Computed values

According to DFT-r2SCAN, hexagonal Y3InN2 in P63/mmc (at 12 GPa) has a mean atomic volume of 17.3 Å³ per atom.

Experimentally, unstrained PdSe2 (Pbca) has a volume of 21.20 Å³/atom (diffraction). At the DFT-PBEsol level, 1T-palladium diselenide (+2.4% uniaxial strain parallel to [0001]) shows a mean atomic volume of 19.4 Å³ per atom.

According to DFT-HSE06, InGaB4As6 in Cm (-3% uniaxial strain along [001]) has a mean atomic volume of 16.6 Å³ per atom.

In the lab, LiGaS2 (Pna21) shows a volume of 20.01 Å³/atom (diffraction). At the DFT-r2SCAN level, orthorhombic lithium gallium disulfide (LiGaS2) in Amm2 shows a mean atomic volume of 19.9 Å³ per atom.

According to PET-OMat-S (machine-learned potential), Rh2Ni3 in Immm has a mean atomic volume of 12.2 Å³ per atom.

At the PET-MAD-S 1.6+D3(BJ) (machine-learned potential) level, trigonal Sn3Zr2SSe9 in P3m1 (+3% uniaxial strain parallel to [11-20]) shows a mean atomic volume of 26.0 Å³ per atom.

According to PET-OMat-S (machine-learned potential), orthorhombic RuRhCo6 in Pmm2 has a mean atomic volume of 11.8 Å³ per atom.

At the r2SCAN+rVV10 level, AlBNSb in P3m1 shows a mean atomic volume of 14.8 Å³ per atom.

In experiments on C2H10N2O5 (P21212), the volume is 8.27 Å³/atom (diffraction). At the rVV10 level, C2H10N2O5 in P21212 shows a mean atomic volume of 8.1 Å³ per atom.

According to rev-vdW-DF2, Bi3SbTe6 in R-3m (at 6 GPa) has a mean atomic volume of 30.4 Å³ per atom.

According to MACE-MPA-0 (machine-learned potential), monoclinic Pb2SnSTeSe in Cm has a mean atomic volume of 30.4 Å³ per atom.

At the DFT-PBEsol level, Zr4Ti4CuAg3 in I4mm shows a mean atomic volume of 18.1 Å³ per atom.

At the CHGNet 0.3.0+D3(BJ) (machine-learned potential) level, cubic C4H12Br4FeP in F-43m (at 1 GPa) shows a mean atomic volume of 13.1 Å³ per atom.

According to PET-OMAD-S (machine-learned potential), ZnCd4S3Se2 in R3m has a mean atomic volume of 24.9 Å³ per atom.

When C8H8Br4 (P21/c) at ambient pressure is measured, the volume is 13.40 Å³/atom (173 K, diffraction). According to r2SCAN+D3(BJ), monoclinic C8H8Br4 in P21/c (at 1 GPa) has a mean atomic volume of 12.3 Å³ per atom.

At the optPBE-vdW level, trigonal Ti3W3C4 in P3m1 shows a mean atomic volume of 12.5 Å³ per atom.